In5Ga2P5As2 in Imm2
functional: DFT-HSE06
calculated direct band gap: 1.158 eV

W$_2$MoSe$_6$ in P$\bar{6}$m2, hexagonal, +1.5% biaxial (0001) strain at constant perpendicular cell length
functional: HSE06+D3
calculated direct band gap: 1.591 eV
directionally averaged hole effective mass (harmonic mean): 0.816 m_e
energy difference ΔE with respect to the unstrained lattice: 6.639 meV/atom
mean biaxial stress (tension positive): 3.435 GPa

C$_6$H$_{10}$N$_2$O$_4$ in Ibam, orthorhombic, under an applied pressure of 1.5 GPa
functional: r²SCANh
calculated direct band gap: 2.295 eV

Yb$_2$O$_2$S in P$\bar{3}$m1, trigonal, under an applied pressure of 12 GPa
functional: DFT-PBEsol
remark: 4f levels left out
calculated direct band gap: 3.270 eV

ZnGa$_2$GeN$_4$ in I$\bar{4}$2m, tetragonal
functional: DFT-PBEsol
calculated direct band gap: 1.658 eV
expt.: ZnGa2GeN4 (alloy, P63mc): band gap = 3.02 eV

Rb$_2$CaSe$_2$O$_8$ in R$\bar{3}$m, rhombohedral, (0001) plane strained biaxially by -0.75%
functional: DSH
calculated direct band gap: 8.625 eV

C24H20Si in P-421c, +1% biaxial strain in the (110) plane, other dimensions held
functional: r²SCAN50
calculated direct band gap: 7.689 eV

MgCd$_2$HgSe$_4$ in P3m1, trigonal
functional: PBE0
calculated direct band gap: 1.842 eV

MgCdS$_2$ in P3m1, trigonal, in the unit cell of MgZnS$_2$
functional: DFT-HSE06
calculated direct band gap: 3.412 eV
directionally averaged hole effective mass (harmonic mean): 0.573 m_e

NaCl, (110) plane strained biaxially by +0.75%
functional: GW (G0W0 from PBE)
calculated direct band gap: 7.977 eV
expt.: unstrained NaCl (rock-salt, Fm-3m): band gap = 8.5 eV (approximate)

Ba2BiSbO6 in R-3, -0.5% biaxial strain in the (0001) plane
functional: DFT-HSE06
calculated direct band gap: 4.026 eV
median optical transition energy: 9.123 eV
energy difference ΔE with respect to the unstrained lattice: 0.652 meV/atom
mean biaxial stress (tension positive): -1.165 GPa

NaSrRhF6 in P312, trigonal, ε_biax = +0.8% in the (0001) plane
functional: DFT-HSE06
calculated direct band gap: 4.679 eV
energy difference ΔE with respect to the unstrained lattice: 0.281 meV/atom
mean biaxial stress (tension positive): 0.537 GPa

SrScAgTe$_3$ in Cmcm, orthorhombic
functional: DFT (LDA)
calculated direct band gap: 0.521 eV

C$_4$H$_5$BrN$_2$O in P$\bar{1}$, triclinic, under an applied pressure of 2 GPa
functional: DFT (LDA)
calculated direct band gap: 3.434 eV

C$_{14}$H$_{16}$Cl$_2$N$_2$O$_6$ in P$\bar{1}$, triclinic, under an applied pressure of 4 GPa
functional: B1WC
calculated direct band gap: 2.458 eV

Pb4SSe3 in P4/mmm
functional: DFT-r2SCAN
calculated direct band gap: 0.483 eV